chalcopyrite AgAlS2; r2SCAN+rVV10; crystal density: 3.94 g/cm³; formation energy ΔEcp relative to the most competing phases: -61 meV per atom; atomization energy per atom: 4.17 eV/atom [measured: density = 3.93 g/cm³ (chalcopyrite, 298 K)]
orthorhombic CrS2 (Pnnm, no. 58); PBE; largest local moment: 2.15 μ_B; magnetization: 0.48 T; magnitude of the spin polarisation of the Fermi-level density of states: 100 %; energy advantage of parallel spin alignment over the best alternative arrangement: 70.9 meV per magnetic atom
rhombohedral CsO2Rb3 (R-3m, no. 166); r2SCAN; atomic volume: 33.3 Å3/atom
monoclinic SOCl2·H2O (P21, no. 4), element: Cl; r2SCAN+D4; electric field gradient Vzz at the Cl site: 31.06 10²¹ V/m²; ηQ(Cl): 0.01; magnitude of the quadrupole coupling constant (QCC) of ³⁵Cl: 61.36 MHz; chlorine-35 nuclear quadrupole resonance (NQR) frequency: 30.68 MHz
Y2AgF7 (R-3m); r2SCAN; atomic volume: 14.6 Å3/atom
orthorhombic B2CTiV2 (Cmmm, no. 65); r2SCAN; ΔEf: -0.91 eV/atom
AcAlI (P-3m1); rev-vdW-DF2; net spin moment: 0.00 Bohr magnetons per atom
tetragonal FeO6RhSr2 (I4/m, no. 87); r2SCAN; atomic volume: 12.0 Å3/atom
cubic Ir7Nb4Si6 (Im-3m, no. 229), no spin; PBE; ΔEf: -0.57 eV/atom
trigonal CaMg2N2 (P-3m1, no. 164); HSE06, on r2SCAN+rVV10's cells; HSE06 bandgap shift for an in-plane strain of +1%: -105 meV
orthorhombic Pt2ScSi (Cmcm, no. 63); r2SCAN; net spin moment: 0.00 Bohr magnetons per atom
monoclinic Se4SiSr2 (P21/m, no. 11); r2SCAN; ΔEf: -1.61 eV/atom
monoclinic MoO5Si (Cc, no. 9); r2SCAN; ΔEf: -2.41 eV/atom
Fe2CoIr (Fm-3m); r2SCAN; crystal density: 11.86 g/cm³; atomization energy per atom: 5.48 eV/atom; electronic density of states at the Fermi level N(EF): 0.63 per eV per atom
rhombohedral Br3Mo (R-3, no. 148); r2SCAN; atomic volume: 29.8 Å3/atom [measured: Br3Mo (Pmmn): volume = 28.53 Å³/atom (diffraction)]
orthorhombic AgCrK4Sb2 (Pmma, no. 51); r2SCAN; net spin moment: 0.00 Bohr magnetons per atom
Be2MnF6 (I4/mmm); r2SCAN+U (remark: the magnetic order is undecided); largest local moment: 4.11 μ_B; magnetization: 0.00 T; energy advantage of parallel spin alignment over the best alternative arrangement: 0.0 meV per magnetic atom
monoclinic BCsH4S4 (Cc, no. 9); r2SCAN; atomic volume: 23.1 Å3/atom
rhombohedral GdMgN2 (R-3m, no. 166); PBE; largest local moment: 6.69 μ_B; magnetization: 1.32 T; magnitude of the spin polarisation of the Fermi-level density of states: 100 %; energy advantage of parallel spin alignment over the best alternative arrangement: 73 meV per magnetic atom
cubic Ga6Pt7Sc4 (Im-3m, no. 229); PBEsol, quasi-harmonic to first order; direction-averaged linear CTE at 300 K from PBEsol: 10.2 10⁻⁶/K; average linear thermal expansion coefficient from 300 to 1000 K calculated with PBEsol: 10.7 10⁻⁶/K; average Grüneisen parameter at 300 K (PBEsol): 2.00
tetragonal AgCa2Se4Y (I4/mmm, no. 139); PBEsol; atomic volume: 24.2 Å3/atom
monoclinic CaLa2O6Zr (P21/c, no. 14); r2SCANh; calculated bandgap: 5.83 eV
orthorhombic PtSSi (Pca21, no. 29); HSE06; calculated smallest direct gap: 2.35 eV
orthorhombic Ag2STeTl2 (Pmn21, no. 31); HSE06; calculated bandgap: 0.94 eV
orthorhombic AsCs2LiO4 (Cmc21, no. 36); PBE; ΔEf: -1.76 eV/atom
orthorhombic Ca2O4Ti (Fddd, no. 70); r2SCAN; atomic volume: 14.3 Å3/atom
hexagonal BrClZr (P63mc, no. 186); r2SCAN+rVV10; net spin moment: 0.00 Bohr magnetons per atom
monoclinic As5Ba2LaTa (P21/m, no. 11); r2SCAN; atomic volume: 26.5 Å3/atom
triclinic N2O3S5 (P1, no. 1), no spin; r2SCAN+D4; atomic volume: 19.2 Å3/atom
defect stannite CdIn2Te4; r2SCAN+rVV10; crystal density: 5.76 g/cm³; atomization energy per atom: 2.85 eV/atom [measured: CdIn2Te4 (defect chalcopyrite, I-4): density = 5.9 g/cm³]
orthorhombic As4Ba2CdMn3 (C222, no. 21); r2SCAN; crystal density: 5.81 g/cm³; formation energy ΔEcp relative to the most competing phases: 40 meV per atom; atomization energy per atom: 3.54 eV/atom
tetragonal Ru2Si2Y (I4/mmm, no. 139); r2SCAN; atomic volume: 16.6 Å3/atom